Calculated properties

When a neutral Y vacancy in monoclinic Y2IrGe2 (yttrium iridium germanide) in C2/m (at the Y-rich extreme) is calculated with r²SCAN, the formation energy is 3.57 eV.
We ran r²SCAN on a (100) slab of orthorhombic Hf2Al3 intermetallic in Fdd2 and found that its adsorption energy of whole CH4 in r2SCAN is -0.29 eV.
When Fe at an interstitial site in monoclinic W2NCl9 in P2_1/c is calculated with the study of a defect (r²SCAN+rVV10, against HSE06's band edges), the defect's formation energy in mid-gap, under the growth that favours it is -0.12 eV and the interstitial's formation energy in mid-gap, from its element is -1.90 eV.
When a neutral N vacancy in La3InN in Cmcm is calculated with r²SCAN, the change of the net moment by a vacancy is 0.00 μB.
We ran r²SCAN+rVV10 on tetragonal La2SbTe3(112) in P4/nmm and found that its surface energy is 0.61 J/m².
When the (02-21) surface of K2Ca2(CO3)3 in R3 is calculated with r²SCAN+rVV10 (remark: perhaps lowered by a distortion), the surface energy is 0.69 J/m².
When monoclinic PdV2Se6 (palladium vanadium selenide) in C2/m is calculated with r²SCAN+rVV10, the formation energy is -0.63 eV per atom.
When CaLaMgTaO6 in Pc is calculated with HSE, the calculated least direct gap is 5.91 eV.
We ran the study of a defect (r²SCAN+rVV10, against HSE06's band edges) on a Na atom occupying a Cd lattice site in tetragonal AgCuCdSiTe4 in I-4 and found that its defect's formation energy in mid-gap, under the growth that favours it is 0.23 eV.
We ran r²SCAN on Ti3Re2Cd in P4/mmm and found that its formation energy is -0.35 eV per atom.
When orthorhombic Y2InSn3 intermetallic in Cmmm is calculated with r²SCAN+rVV10, the formation energy is -0.66 eV per atom.
We ran r²SCAN on rhombohedral SbSiTe3 in R-3 and found that its formation energy is -0.15 eV per atom.
When CaCTeO5 in Pbca is calculated with r²SCAN+rVV10, the net magnetic moment is 0.00 μB per atom.
When monoclinic NaGdI4 (sodium gadolinium iodide) in P2/c is calculated with an estimate of Ce³⁺'s light (r²SCAN+U ΔSCF and a learned potential's force constants), the estimated Stokes shift of Ce³⁺ is 0.12 eV and the estimated width of each of Ce³⁺'s two emission bands at 300 K is 134 meV.
When rhombohedral Bi2GeS4 in R-3m is calculated with vdW-DF3-opt2, the formation energy is -0.37 eV per atom.
When TbGaSn2O7 in P21/c is calculated with r²SCAN+rVV10, the bulk modulus is 105 GPa.